Computed values

With evGW0@r2SCAN, we obtain for KCaCoH6 (F-43m) a calculated minimum vertical band gap of 3.991 eV.
With HISS, we obtain for TiRuCoGa (F-43m) (at 2 GPa) (remark: doubtful) a calculated minimum vertical band gap of 0.763 eV.
Calculations on MgNaRbO<sub>2</sub> (C2/c) (at 15 GPa) with MVS yield a calculated minimum vertical band gap of 4.960 eV.
With hybrid DFT (HSE06), we obtain for In3Ga2Al2As7 (R3m) a calculated minimum vertical band gap of 0.965 eV.
With vdW-DF2, we obtain for MoGe2 (Fddd) (remark: doubtful: it relaxed to a cell whose proportions differ from the given one's by over 8%) a calculated minimum vertical band gap of 0.362 eV.
With hybrid DFT (HSE06), we obtain for Mg<sub>2</sub>SiS<sub>4</sub> (Fd-3m) a calculated minimum vertical band gap of 2.239 eV.
With DD-r2SCANH, we obtain for tetragonal BaO<sub>2</sub> a calculated minimum vertical band gap of 5.151 eV.
With PBEsol+D3, we obtain for ordered MgAl<sub>0.5</sub>Ga<sub>1.5</sub>O<sub>4</sub> (R-3m) a calculated minimum vertical band gap of 3.413 eV.
With hybrid DFT (HSE06), we obtain for 2H-ScCuO2 (P63/mmc) (+1% uniaxial strain along [0001]) a calculated minimum vertical band gap of 3.734 eV. Measurements on unstrained ScCuO2 (3-layer polytype, R-3m) find an optical gap of 3.88 eV (powder, UV-vis absorption spectra).
Calculations on VLiBeO<sub>4</sub> (I-4) (+1.5% biaxial strain in the (100) plane) with optB88-vdW yield a calculated minimum vertical band gap of 3.494 eV.
With B3PW91, we obtain for CsK2InCl6 (R3) (+2% biaxial strain in the (0001) plane) a calculated minimum vertical band gap of 5.547 eV.
With evGW0@r2SCAN, we obtain for Ga<sub>2</sub>AgLiS<sub>4</sub> (I-42m) (+2.4% biaxial strain in the (001) plane, other dimensions held) a calculated minimum vertical band gap of 2.798 eV.
With DFT (r2SCAN), we obtain for wurtzite-kesterite SnZnAg<sub>2</sub>S<sub>4</sub> (-0.75% biaxial strain in the (001) plane) a calculated minimum vertical band gap of 1.099 eV.
Calculations on GeH<sub>3</sub>Cl (Cmc2<sub>1</sub>) (at 4.5 GPa) with HSE06+D3 yield a calculated minimum vertical band gap of 6.030 eV.
Calculations on Ta<sub>2</sub>ScLaO<sub>8</sub> (C2) (-3% biaxial strain in the (100) plane, other dimensions held) with evGW0@PBEsol yield a calculated minimum vertical band gap of 6.060 eV.
Calculations on AlIn<sub>2</sub>NAs<sub>2</sub> (I-4m2) (+1% biaxial strain in the (001) plane) with hybrid DFT (HSE06) yield a calculated minimum vertical band gap of 0.189 eV.
With rSCAN, we obtain for LaH<sub>2</sub>I (R-3m) a calculated minimum vertical band gap of 2.956 eV.
With hybrid DFT (HSE06), we obtain for BiAgOTe (P4/nmm) a calculated minimum vertical band gap of 0.939 eV.
With hybrid DFT (HSE06), we obtain for Cd<sub>3</sub>BeSe<sub>2</sub>Te<sub>2</sub> (Cmm2) a calculated minimum vertical band gap of 1.768 eV.
With TPSSh, we obtain for Rb4BiAsSb4 (Fmm2) a calculated minimum vertical band gap of 0.632 eV.
With MGGAC, we obtain for AlB<sub>7</sub>N<sub>8</sub> (P3m1) (+1% biaxial strain in the (0001) plane) a calculated minimum vertical band gap of 5.685 eV.
Calculations on antifluorite Rb<sub>2</sub>Se (Fm-3m) with hybrid DFT (HSE06) yield a calculated minimum vertical band gap of 2.991 eV.
With hybrid DFT (HSE06), we obtain for CaSr<sub>2</sub>O<sub>3</sub> (P-3m1) (+0.5% biaxial strain in the (0001) plane) a calculated minimum vertical band gap of 5.041 eV.
With hybrid DFT (HSE06), we obtain for InAg<sub>5</sub>F<sub>8</sub> (C2/m) a calculated minimum vertical band gap of 2.184 eV.
With B1WC, we obtain for In2Al4P3Sb3 (P3m1) (-2% biaxial strain in the (11-20) plane) a calculated minimum vertical band gap of 0.341 eV.
Calculations on Ga2AlN2P (Imm2) (+0.8% biaxial strain in the (001) plane) with DFT (PBEsol) yield a calculated minimum vertical band gap of 0.264 eV.
Calculations on CsNbS2 (P-6m2) with DFT (PBEsol) (remark: doubtful: the gap is so narrow that the bands may be crossed or inverted) yield a calculated minimum vertical band gap of 0.865 eV.
Calculations on Pb<sub>3</sub>S<sub>2</sub>Se (I4/mmm) (at 1 GPa) with hybrid DFT (HSE06) yield a calculated minimum vertical band gap of 0.744 eV.
Calculations on LiSr2PO (P4/mmm) (on the lattice of LiSr2AsO) with hybrid DFT (HSE06) yield a calculated minimum vertical band gap of 0.790 eV.
Calculations on SnPb<sub>2</sub>STe<sub>2</sub> (P3m1) with HISS yield a calculated minimum vertical band gap of 0.955 eV.
Calculations on ordered In<sub>0.75</sub>Ga<sub>0.25</sub>P<sub>0.5</sub>Sb<sub>0.5</sub> (C2) (+3% biaxial strain in the (100) plane) with GW (G₀W₀@r2SCAN) yield a calculated minimum vertical band gap of 0.469 eV.
With PBE0, we obtain for GeS<sub>2</sub> (Fdd2) (+3% shear strain between [001] and [010]) a calculated minimum vertical band gap of 4.395 eV.